| Formula | Symmetry | experiment | Functional | Remark | Volume [Å³ per atom] |
|---|---|---|---|---|---|
| CrB-type NiB | - | volume 8.02 Å³/atom (diffraction) | DFT-r2SCAN | - | 7.9 |
| V2FePt3 | Cmmm | - | DFT-PBEsol | not the ground state | 13.5 |
| Hf4Pt2NiPdGe4 | Cm | - | PET-OMat-S (machine-learned potential) | - | 18.9 |
| PdNi3B2 | Fmm2 | - | DFT-PBEsol | - | 9.3 |
| W3Mo2 | R-3m | - | PET-MAD-S 1.6 (machine-learned potential) | - | 15.9 |
| PdMnNi3 | Imm2 | - | PET-OMat-S (machine-learned potential) | - | 12.2 |
| V5CoPt4 | P4/mmm | - | DFT-r2SCAN | - | 13.5 |
| rock-salt SnSe | - | volume 27.27 Å³/atom (diffraction) | optB88-vdW | - | 28.8 |
| Y2Pd5Si2 | P4/mmm | - | DFT-PBEsol | - | 16.7 |
| Ir2CuPd | F222 | - | DFT-PBEsol | - | 13.5 |
| BaSbAs | P3m1 | - | DFT-PBEsol | - | 31.2 |
| CaNb2Pt2 | Fmmm | - | DFT-PBEsol | - | 20.3 |
| ScGaAl8N10 | Cm | - | DFT-r2SCAN | - | 10.9 |
| RuPtZnAl | F-43m | - | PET-MAD-S 1.6 (machine-learned potential) | - | 13.6 |
| B2 RhZn | - | - | r²SCAN+SOC | - | 13.3 |
| Ba2Au6ZnGa | R-3m | - | DFT-r2SCAN | - | 24.4 |
| CaRh2GeP | I4mm | - | MACE-MPA-0 (machine-learned potential) | - | 17.2 |
| Sn3S4Se2 | C2/m | - | rev-vdW-DF2 | - | 24.2 |
| HfTa2Te6 | C2/m | - | r²SCAN+D3(BJ) | - | 28.0 |
| TaRh2Ga | P4/mmm | - | DFT-r2SCAN | - | 14.5 |
| Be2MgZn5S8 | Amm2 | - | MACE-MPA-0 (machine-learned potential) | - | 18.9 |
| Sc3CoIn2 | P4/mmm | - | MACE-MPA-0 (machine-learned potential) | - | 20.1 |
| InGaAsP | P1 | - | BEEF-vdW | - | 26.6 |
| Cs2AgAuCl2Br4 | I4/mmm | - | DFT-r2SCAN | - | 32.9 |